Calculated properties

With HSE06, we obtain for a (0 0 1)-oriented surface of Sc$_2$S$_3$ (Fddd, no. 70) (16.4 Å film) a theoretical smallest direct gap of 2.307 eV. When bulk Sc2S3 (Fddd) is measured, the band gap is 2.53 eV (powder, diffuse reflection spectroscopy).
Calculations on the (100) surface of CaAgAsO4 (I-4) (13.9 Å film) with HSE06 yield a theoretical smallest direct gap of 3.308 eV.
With PBEsol, we obtain for PdK$_2$F$_4$ (C2/m, no. 12) a theoretical smallest direct gap of 2.065 eV.
Calculations on ZnYAsO (R$\bar{3}$m, no. 166) with r²SCAN+D3(BJ)-ATM yield a theoretical smallest direct gap of 1.214 eV. In the lab, ZnYAsO (P4/nmm) shows a band gap of 1.9 eV (optical).
With AM05, we obtain for a (1 0 0)-oriented surface of Al$_4$InP$_5$ (I$\bar{4}$, no. 82) (4.4 Å film) a theoretical smallest direct gap of 0.913 eV.
Calculations on a (0 0 1)-oriented surface of Cs$_3$H$_2$F (Immm, no. 71) (6.5 Å film) with HISS+SOC yield a theoretical smallest direct gap of 3.433 eV.
With HISS+SOC, we obtain for a (1 0 0)-oriented surface of Cd$_2$Cu$_2$Ba$_2$S$_5$ (C2/m, no. 12) (19.9 Å film) a theoretical smallest direct gap of 2.662 eV. Experiment gives bulk Cd2Cu2Ba2S5 (C2/m) a band gap of 2.21 eV (UV-vis diffuse reflectance).
Calculations on a (10$\bar{1}$0)-oriented surface of SnPb$_5$S$_4$Se$_2$ (P$\bar{3}$m1, no. 164) (10.9 Å film) with MS2 yield a theoretical smallest direct gap of 0.821 eV.